First-principles data

According to WC, LaIrP [P63/mmc] (remark: doubtful: the average over energy may be far from the value at the Fermi level itself, and can even change the other way) has a near-Fermi-level density of states (DOS, window half-width ≈ 0.2 eV) of 0.831 states/eV per atom.
According to DFT (PBEsol), ScSn2NbO6 [Amm2] has a n_∞ (orientational average) of 2.507.
According to DFT (r2SCAN), K2PbHgCl6 [R3] has an a-axis length of 7.533 Å, a cell length c of 18.78 Å, a ρ_calc of 3.771 g/cm3, a mean nearest-neighbour distance of 2.789 Å and an average bond length from K to its 6 closest atoms of 3.198 Å.
According to hybrid DFT (HSE06), VW2 [I4/mmm] has a near-Fermi-level density of states (DOS, window half-width ≈ 0.2 eV) of 0.390 states/eV per atom and a ⟨v_F⟩ of 7.608 10⁵ m/s.
At the DFT (r2SCAN) level, 6H-silicon carbide [P6_3mc] shows an a-axis length of 3.078 Å, a cell length c of 15.10 Å, a ρ_calc of 3.225 g/cm3, a mean nearest-neighbour distance of 1.885 Å, a shortest C–X distance (X in the first shell) of 1.884 Å and a longest C–neighbour distance in the first coordination sphere of 1.893 Å. In experiments on it, a = 3.081, c = 15.117 Å (6H) and the density is 3.22 g/cm³ (6H, ceramic, hot pressed, 92% 6H with minor other polytypes, minimal porosity).
According to hybrid DFT (HSE06), GaAl2N3 [P4/nmm] (+2.4% biaxial strain in the (110) plane) has a computed min. direct gap of 3.607 eV. As measured, GaAl2N3 (alloy, P63mc) has a band gap of 4.87 eV (film, optical transmittance and reflectance).
At the DFT (PBEsol) level, K2Cd2SPo2 [C2/m] shows a ΔE_f of -0.67 eV/atom.
According to DFT (PBEsol), Nb2P3 [P-6m2] (remark: without LO-TO splitting) has a highest phonon wavenumber at q = 0 (without LO–TO splitting) of 534 cm-1.
At the DFT (r2SCAN) level, PbSi3CGe3 [Amm2] (+2.25% biaxial strain in the (010) plane, other dimensions held) shows a lowest optical-branch frequency at the BZ center (negative for an imaginary mode) of 50.17 cm-1.
According to hybrid DFT (HSE06), Hf3SnO8 [I-42m] (+2.4% biaxial strain in the (001) plane) has a computed energy band gap of 5.12 eV.
At the DFT (PBEsol) level, Li2SrI4 [C2/m] (on the lattice of Li2CaI4) shows a lowest optical-branch frequency at the BZ center (negative for an imaginary mode) of 20.66 cm-1.
According to vdW-DF-cx, Mg4Sc4CoNi [Cmmm] has a net spin moment of 0.04 μB per atom.
At the GFN1-xTB (tight binding) level, GaO (gallium monoxide) [Imm2] (+1% uniaxial strain along [010]) shows a V/N of 16.7 Å3/atom.
At the r2SCAN+D3(BJ) level, InP (indium phosphide) (-1.5% biaxial strain in the (110) plane) shows a computed energy band gap of 1.04 eV. Experimentally, unstrained InP (sphalerite, F-43m) has a band gap of 1.35 eV (at Γ).
According to DFT (LDA), ScGaAl2N4 [P3m1] (-1.5% uniaxial strain along [0001]) has a V/N of 11.3 Å3/atom.
At the HISS+SOC level, Al4GeSb2Te [I-42m] shows an elastic tensor component C44 of 44.02 GPa, a highest Gamma-point phonon wavenumber of the calculated cell of 372.3 cm-1, a Poisson's ratio (Voigt–Reuss–Hill average) of 0.253, a speed of sound (longitudinal, polycrystalline) of 5.065 km s⁻¹, a S-wave velocity of the polycrystalline material of 2.913 km s⁻¹ and a θ_D from elastic constants of 318.1 K.
According to DFT (PBEsol), HfSi5C6 [R3] (-3% biaxial strain in the (0001) plane) has a V/N of 10.7 Å3/atom.
According to hybrid DFT (HSE06), SrMgAgSn2 [I-4m2] has a computed energy band gap of 0.00 eV.
According to DFT (r2SCAN), LaYZn2In2 [P-3m1] has a bulk elastic modulus of 65 GPa.
At the DFT (PBEsol) level, TlHfS2Cl [P21/m] (+1.5% uniaxial strain along [010]) (remark: without LO-TO splitting) shows a highest phonon wavenumber at q = 0 (without LO–TO splitting) of 325 cm-1.
At the DFT (PBEsol) level, B19 MoRh (+2.4% uniaxial strain along [010], other dimensions held) shows a lowest optical-branch frequency at the BZ center (negative for an imaginary mode) of 68.91 cm-1.
At the SevenNet-l3i5 (machine-learned potential) level, Ag4SiGeTe6 [Cm] shows a Voigt–Reuss–Hill shear modulus of 9.67 GPa, a polycrystalline Young's modulus (Hill) of 26.64 GPa, a highest Gamma-point phonon wavenumber of the calculated cell of 355.1 cm-1, a mixing energy relative to Ag2GeTe3 and Ag2SiTe3 in the Imm2 structure of -6.286 meV atom⁻¹, a Poisson's ratio (Voigt–Reuss–Hill average) of 0.377 and a speed of sound (longitudinal, polycrystalline) of 2.947 km s⁻¹.
At the hybrid DFT (HSE06) level, Cu2ZnSiS2Te2 [C2] (-1.5% biaxial strain in the (001) plane) shows a longest Si–neighbour distance in the first coordination sphere of 2.160 Å and a lattice strain perpendicular to the (001) planes of 1.462 %.
At the DFT (PBEsol) level, TiSiO4 (titanium orthosilicate) [I-4m2] shows a V/N of 10.0 Å3/atom.